DFT results

[PET-OMat-S (machine-learned potential)] CuInSSe in R3m: average volume per atom = 19 A^3/atom
[DFT (PBEsol)] ordered Ge0.5Si2.5N4 in F-43m: average volume per atom = 9 A^3/atom
[DFT (PBE)] Ruddlesden–Popper Nb2SrLi2O7 in I4/mmm, ε_biax = +1% in the (001) plane: average volume per atom = 12 A^3/atom [expt.: unstrained Nb2SrLi2O7 (I4/mmm): volume = 11.76 Å³/atom (diffraction)]
[DFT (PBE)] A15 AuZr3, ε_biax = -2% in the (110) plane: average volume per atom = 21 A^3/atom [expt.: unstrained AuZr3 (Pm-3n): volume = 20.64 Å³/atom (diffraction)]
[DFT-LDA] ordered Sn0.5Ge0.5O2 in Cmmm, [100] axis strained uniaxially by +4.5%: average volume per atom = 11 A^3/atom
[MACE-MPA-0+D3(BJ) (machine-learned potential)] β-InSe, pressure: 0.5 GPa: average volume per atom = 30 A^3/atom
[DFT-LDA] SiC3 in Pmm2: average volume per atom = 11 A^3/atom
[GFN1-xTB (tight binding)] B2NP in Amm2: average volume per atom = 12 A^3/atom
[DFT (PBE)] HgInS in P4/mmm: average volume per atom = 29 A^3/atom
[GFN1-xTB (tight binding)] ordered Zr0.25Ti0.75S2 in Cmmm (remark: doubtful: it relaxed to a cell whose proportions differ from the given one's by over 8%): average volume per atom = 19 A^3/atom
[PET-MAD-S 1.6 (machine-learned potential)] SnSi9 in R3m: average volume per atom = 21 A^3/atom
[revTPSS] RhSb3 in Im-3, +1.2% biaxial strain in the (001) plane: average volume per atom = 25 A^3/atom [expt.: unstrained RhSb3 (Im-3): volume = 24.59 Å³/atom (diffraction)]
[RPBE] Zr2Au in I4/mmm: average volume per atom = 22 A^3/atom [expt.: volume = 20.52 Å³/atom (diffraction)]
[DFT (PBE)] La6Ni6As17 in I-43m: average volume per atom = 21 A^3/atom
[DFT (PBEsol)] Co6WTa in P-6m2, ISPIN = 1: average volume per atom = 11 A^3/atom
[DFT (PBEsol)] Zr2MoSiO8 in P-42m, pressure: 7.5 GPa: average volume per atom = 10 A^3/atom
[rigid-ion Morse (force field)] Sn3GeO8 in Immm: average volume per atom = 11 A^3/atom
[GFN1-xTB (tight binding)] ZrSSe in P3m1 (remark: doubtful: it relaxed to a cell whose proportions differ from the given one's by over 8%): average volume per atom = 23 A^3/atom
[DFT (PBEsol)] TaZrSi2 in Pmmm: average volume per atom = 16 A^3/atom
[PBE+U] chalcopyrite TlCuSe2, ε_biax = +1.5% in the (001) plane: average volume per atom = 27 A^3/atom [expt.: unstrained TlCuSe2 (I-42d): volume = 24.81 Å³/atom (diffraction)]
[DFT-LDA] w-BN in P63mc: average volume per atom = 6 A^3/atom [expt.: BN (F-43m): volume = 5.91 Å³/atom (diffraction)]
[SevenNet-l3i5 (machine-learned potential)] FeVO3 in R32: average volume per atom = 11 A^3/atom
[PET-OMat-S (machine-learned potential)] MnFePt3Ni3 in P-4m2: average volume per atom = 13 A^3/atom
[SevenNet-0+D3(BJ) (machine-learned potential)] 3R-GaSe: average volume per atom = 25 A^3/atom [expt.: GaSe (P63/mmc): volume = 24.13 Å³/atom (diffraction)]
[DFT (PBE)] NbTaO5 in Pm, pressure: 3 GPa: average volume per atom = 14 A^3/atom
[DFT (PBEsol)] InLi in Pm-3m: average volume per atom = 19 A^3/atom [expt.: InLi (Fd-3m): volume = 19.53 Å³/atom (diffraction)]
[PBE+D3(BJ)] ScSbSeTe2 in R3m: average volume per atom = 28 A^3/atom
[MACE-MPA-0 (machine-learned potential)] W2N in P-31m: average volume per atom = 13 A^3/atom
[DFT (PBE)] TiNiSi2 in P4/mmm, -2% biaxial strain in the (001) plane: average volume per atom = 13 A^3/atom
[r2SCAN meta-GGA] TiW in Cmmm: average volume per atom = 16 A^3/atom
[MACE-MPA-0 (machine-learned potential)] PdLi in P-6m2: average volume per atom = 14 A^3/atom [expt.: volume = 13.70 Å³/atom (diffraction)]
[PET-OMat-S (machine-learned potential)] Gd2MnAlO6 in R-3, at 4 GPa: average volume per atom = 11 A^3/atom